At the HSE06 level, ordered W₀.₅Mo₀.₅Se₂ (space group P6̄m2) shows a calculated band gap of 1.40 eV. As measured, W0.5Mo0.5Se2 (monolayer, P63/mmc) has an optical gap of 1.57 eV (monolayer, 300 K, photoluminescence).
At the PBE level, WSSe (space group P3̄m1) (ordered P3̄m1 structure with 10% unlike-atom pairs) shows a calculated band gap of 0.83 eV. In the lab, WSSe (P3m1) shows an optical gap of 1.84 eV (film, 1 layer, photoluminescence band centre).